crystal  space group  system  method  result  measured
Bi4Cs4HgRb4Zn  C2/m  pressure: 0.5 GPa  DFT-HSE06  lattice constant a 21.31 Å; lattice constant b 6.363 Å; lattice constant c 11.03 Å; density 4.455 g/cm³; mean distance to the nearest neighbour 3.339 Å; shortest distance from Cs to its first shell of neighbours 3.801 Å  -
As4Ga5P  Imm2  -  DFT-r2SCAN  lattice constant a 3.979 Å; lattice constant b 19.88 Å; lattice constant c 5.617 Å; density 5.077 g/cm³; mean distance to the nearest neighbour 2.417 Å  -
AlAsGa2Se3  Cm  -  DFT-HSE06  lattice constant a 13.11 Å; lattice constant b 3.893 Å; lattice constant c 6.854 Å; density 4.594 g/cm³; mean distance to the nearest neighbour 2.389 Å; β of the conventional cell 98.85 °  -
Cu3HfTi  P4mm  -  DFT-PBEsol  lattice constant a 3.173 Å; lattice constant c 14.21 Å; density 9.679 g/cm³; mean distance to the nearest neighbour 2.597 Å  -
Ag2In2MgSr  P-3m1  +1% isotropic strain within the (0001) plane  DFT-r2SCAN  lattice constant a 4.805 Å; lattice constant c 7.573 Å; density 6.112 g/cm³; mean distance to the nearest neighbour 2.960 Å; shortest distance from In to its first shell of neighbours 2.786 Å; longest distance from In to its first shell of neighbours 3.536 Å  -
Rh2Ta  Cmmm  -  DFT-r2SCAN  lattice constant a 3.917 Å; lattice constant b 12.01 Å; lattice constant c 3.813 Å; density 14.32 g/cm³; mean distance to the nearest neighbour 2.691 Å  -
C8H8P2Se2  C2/c  pressure: 3 GPa  rVV10  lattice constant a 9.538 Å; lattice constant b 13.08 Å; lattice constant c 9.181 Å; density 2.433 g/cm³; mean distance to the nearest neighbour 1.294 Å; mean distance from the P site to its first shell of neighbours 1.425 Å  -
B2CoMn  Pmc2_1  -  DFT-PBEsol  lattice constant a 2.997 Å; lattice constant b 3.954 Å; lattice constant c 5.276 Å; density 7.196 g/cm³; mean distance to the nearest neighbour 1.956 Å; shortest distance from Co to its first shell of neighbours 2.085 Å  -
Ni6Rh3TaV2  C2/m  +3% isotropic strain within the (100) plane  DFT-r2SCAN  lattice constant a 8.848 Å; lattice constant b 5.267 Å; lattice constant c 6.510 Å; density 10.33 g/cm³; mean distance to the nearest neighbour 2.560 Å; shortest distance from Ta to its first shell of neighbours 2.574 Å  -
C12H7NO3  P-1  pressure: 1 GPa  HSE06+D3  lattice constant a 6.701 Å; lattice constant b 6.839 Å; lattice constant c 10.32 Å; density 1.649 g/cm³; mean distance to the nearest neighbour 1.177 Å; shortest distance from C to its first shell of neighbours 1.078 Å  -
Ba3Ga2O6  I4/mmm  pressure: 10 GPa  DFT-r2SCAN  lattice constant a 3.873 Å; lattice constant c 21.03 Å; density 6.816 g/cm³; mean distance to the nearest neighbour 2.111 Å; shortest distance from Ba to its first shell of neighbours 2.602 Å; longest distance from Ba to its first shell of neighbours 2.804 Å  -
ScAl2BN4  R3m  -  DFT-HSE06  lattice constant a 3.058 Å; lattice constant c 30.30 Å; density 3.366 g/cm³; mean distance to the nearest neighbour 1.791 Å  -
Cd4CuPd5  P4/mmm  uniaxially strained by +3% along [110]  DFT-r2SCAN  lattice constant a 3.102 Å; lattice constant c 17.09 Å; density 10.56 g/cm³; mean distance to the nearest neighbour 2.739 Å; shortest distance from Pd to its first shell of neighbours 2.594 Å; longest distance from Pd to its first shell of neighbours 3.102 Å  -
C3H4I2O2  P21/c  at 1 GPa  HSE06+D3  lattice constant a 12.58 Å; lattice constant b 6.413 Å; lattice constant c 8.568 Å; density 3.201 g/cm³; mean distance to the nearest neighbour 1.290 Å; shortest distance from I to its first shell of neighbours 2.126 Å  -
CuGa2In2O8Zn  Pm  -  DFT-r2SCAN  lattice constant a 5.818 Å; lattice constant b 3.363 Å; lattice constant c 8.569 Å; density 6.359 g/cm³; mean distance to the nearest neighbour 1.973 Å; β of the conventional cell 102.9 °  -
As2S3Sb4Te  Cm  uniaxially strained by +1.6% along [010]  HSE06+D3  lattice constant a 10.97 Å; lattice constant b 4.061 Å; lattice constant c 12.65 Å; density 5.541 g/cm³; mean distance to the nearest neighbour 2.501 Å; shortest distance from Sb to its first shell of neighbours 2.414 Å  -
Al12W  Im-3  -  DFT-PBEsol  lattice constant a 7.540 Å; density 3.933 g/cm³; mean distance to the nearest neighbour 2.717 Å  a = 7.58 Å (Al12W type), density = 3.88 g/cm³ (cubic)
Br2Li5N  Immm  +3% isotropic strain within the (001) plane  DFT-HSE06  lattice constant a 3.999 Å; lattice constant b 6.199 Å; lattice constant c 11.57 Å; density 2.415 g/cm³; mean distance to the nearest neighbour 2.127 Å; shortest distance from Li to its first shell of neighbours 1.912 Å  Br2Li5N (Immm): a = 6.024, b = 11.796, c = 3.907 Å (powder X-ray diffraction, on the paper's own axes)
Co2Se3  P2_1/m  uniaxially strained by +0.5% along [001]  DFT-r2SCAN  lattice constant a 6.129 Å; lattice constant b 3.491 Å; lattice constant c 8.323 Å; density 6.796 g/cm³; mean distance to the nearest neighbour 2.348 Å; shortest distance from Co to its first shell of neighbours 2.325 Å  -
AlGaIn6N8  P3m1  -  DFT-r2SCAN  lattice constant a 6.885 Å; lattice constant c 5.577 Å; density 6.510 g/cm³; mean distance to the nearest neighbour 2.008 Å; shortest distance from N to its first shell of neighbours 1.883 Å; longest distance from N to its first shell of neighbours 2.181 Å  -
CoAgRu6  P2/m  -  DFT-PBEsol  lattice constant a 4.626 Å; lattice constant b 2.665 Å; lattice constant c 8.864 Å; density 11.94 g/cm³; mean distance to the nearest neighbour 2.617 Å; β of the conventional cell 100.2 °  -
C4H6O2  P2_1/c  -  HSE06+D3  lattice constant a 8.207 Å; lattice constant b 10.13 Å; lattice constant c 10.01 Å; density 1.377 g/cm³; mean distance to the nearest neighbour 1.130 Å; β of the conventional cell 93.94 °  a = 3.806, b = 10.484, c = 11.629 Å (single crystal, 123 K, single-crystal X-ray diffraction, on the paper's own axes)
SSn2Te  Amm2  -  r2SCAN+rVV10  lattice constant a 4.340 Å; lattice constant b 4.343 Å; lattice constant c 11.92 Å; density 5.867 g/cm³; mean distance to the nearest neighbour 2.730 Å; shortest distance from Sn to another atom 2.554 Å  -
Al3Ga4N4P3  Imm2  +4.5% uniaxial strain along [010]  r2SCAN+rVV10  lattice constant a 3.479 Å; lattice constant b 3.634 Å; lattice constant c 32.76 Å; density 4.080 g/cm³; mean distance to the nearest neighbour 2.088 Å; shortest distance from P to its first shell of neighbours 2.281 Å  -